Computed values

When BaSn<sub>3</sub>O<sub>4</sub> in Cm, monoclinic is calculated with rev-vdW-DF2 (remark: doubtful), the direction-averaged hole mass m<sub>h</sub> (harmonic mean) is 1.273 m_e.
When ordered PbSe<sub>0.2</sub>Te<sub>0.8</sub> in R-3m, rhombohedral (uniaxial [11-20] strain of -1.5%) is calculated with LDA, the volume is 31 Å3/atom.
We ran PBE on LaScO<sub>3</sub> in P3m1, trigonal and found that its direction-averaged hole mass m<sub>h</sub> (harmonic mean) is 1.811 m_e.
We ran PBE on Mn<sub>2</sub>Cu<sub>7</sub>P<sub>3</sub> in P-3c1, trigonal and found that its magnetic moment per atom is 0.0 μB per atom.
When ordered TaW<sub>0.5</sub>Mo<sub>0.5</sub>P<sub>2</sub> in Pmm2, orthorhombic (uniaxial [100] strain of +1%) is calculated with r²SCAN, the maximum first-shell Mo–neighbour separation r<sub>max</sub> is 2.473 angstrom and the strain averaged over the two transverse directions is -0.262 %.
When AgMn3N in No. 115 (-0.5% biaxial strain in the (001) plane) is calculated with MACE-MPA-0 (machine-learned potential) (remark: doubtful), the strain-induced change in total energy is 0.379 meV per atom and the average in-plane stress (σ<sub>xx</sub> + σ<sub>yy</sub>)/2 (tensile > 0) is -0.993 GPa.
When HfTi3Si4 in Pmmm (+1% biaxial strain in the (001) plane, other dimensions held) is calculated with PBE, the density of states N(E) averaged over approximately E<sub>F</sub> ± 0.2 eV is 0.588 states/eV per atom, the strain-induced change in total energy is 2.271 meV per atom and the average in-plane stress (σ<sub>xx</sub> + σ<sub>yy</sub>)/2 (tensile > 0) is 2.558 GPa.
We ran HSE06 on AgInTe<sub>2</sub> in I-42d, tetragonal and found that its calculated lowest direct bandgap is 0.847 eV. In the lab, it shows a smallest direct gap of 1.12 eV (300 K, absorption).
When CsNi<sub>2</sub>P<sub>6</sub>O<sub>18</sub> in C2/m, monoclinic is calculated with r²SCAN, the magnetic moment per atom is 0.2 μB per atom.
We ran revPBE on MgZn<sub>2</sub>S<sub>2</sub>Se in P3m1, trigonal and found that its elastic stiffness c13 is 32.06 GPa, its elastic stiffness c33 is 103.4 GPa, its elastic stiffness c44 is 21.43 GPa, its ν<sub>H</sub> is 0.304, its polycrystalline P-wave velocity is 4.978 km s⁻¹ and its transverse acoustic velocity v<sub>T</sub> in polycrystalline form is 2.644 km s⁻¹.
We ran PBEsol on Mg3CoF8 in Cmmm (+2% biaxial strain in the (100) plane) and found that its maximum local spin moment is 2.687 Bohr magnetons and its average in-plane stress (σ<sub>xx</sub> + σ<sub>yy</sub>)/2 (tensile > 0) is 4.669 GPa.
When α-GaPO4 in P3121 is calculated with PBE (remark: doubtful: the differences between the cells may be largely numerical noise or rounding), the electron effective mass is 0.52 m_e.
When GaTaAs2Br2 in Pm is calculated with PBE+D3(BJ), the lowest zone-center optical phonon frequency (negative if imaginary) is 41.46 cm^-1.
When HfSnSe<sub>2</sub>Te<sub>2</sub> in Pm, monoclinic (+2.4% (100) biaxial strain) is calculated with rVV10, the density of states N(E) averaged over approximately E<sub>F</sub> ± 0.2 eV is 0.332 states/eV per atom.
When zincblende GaP in F-43m, cubic is calculated with GW (G0W0@PBE), the calculated lowest direct bandgap is 2.687 eV. As measured, GaP (F-43m) has a smallest direct gap of 2.78 eV (298 K, at zone centre).
We ran MACE-MPA-0 (machine-learned potential) on Zr<sub>3</sub>Ag in Pm-3m, cubic (-0.5% (001) biaxial strain) and found that its lowest zone-center optical phonon frequency (negative if imaginary) is 98.57 cm^-1.
When NbGeO<sub>4</sub> in Pc, monoclinic (same cell size and shape as NbZrO<sub>4</sub>) is calculated with PBEsol, the density of states N(E) averaged over approximately E<sub>F</sub> ± 0.4 eV is 0.273 states/eV per atom.
We ran PBEsol on Cs<sub>4</sub>TiSnCl<sub>12</sub> in P4/mmm, tetragonal (at 2 GPa) and found that its volume is 27 Å3/atom.
When Ag<sub>4</sub>Cu<sub>5</sub>Sn<sub>2</sub>Sb in Cm, monoclinic (-3% (001) biaxial strain) is calculated with PBEsol, the density of states N(E) averaged over approximately E<sub>F</sub> ± 0.4 eV is 0.294 states/eV per atom, the strain-induced change in total energy is 11.26 meV per atom and the average in-plane stress (σ<sub>xx</sub> + σ<sub>yy</sub>)/2 (tensile > 0) is -3.588 GPa.
We ran PET-OMat-S (machine-learned potential) on MoFeGa<sub>2</sub>Ge<sub>2</sub> in P-4m2, tetragonal (remark: without LO-TO splitting) and found that its highest optical phonon frequency at Γ is 245 cm^-1.
We ran PBEsol on cubic perovskite CsSrF<sub>3</sub> and found that its mass density is 4.323 g/cc, its ⟨d<sub>NN</sub>⟩ is 2.567 angstrom, its unit cell dimension a is 4.742 angstrom and its average distance from the Sr site to its 6 nearest neighbors is 2.371 angstrom. Experimentally, it has a = 4.75 Å.
We ran vdW-DF-C09 on ZrMo<sub>3</sub>Te<sub>8</sub> in Pm, monoclinic (uniaxial [001] strain of -1.2%) and found that its density of states N(E) averaged over approximately E<sub>F</sub> ± 0.4 eV is 0.525 states/eV per atom.
We ran PBE on Rb<sub>4</sub>HCl<sub>3</sub> in P4/mmm, tetragonal and found that its electron effective mass is 0.52 m_e.
We ran PBE on ordered W<sub>0.25</sub>Mo<sub>0.75</sub>O<sub>2</sub> in Cmmm, orthorhombic (same cell size and shape as WRu<sub>3</sub>O<sub>8</sub>) and found that its ⟨d<sub>NN</sub>⟩ is 1.943 angstrom and its average distance from the Mo site to its 6 nearest neighbors is 2.005 angstrom.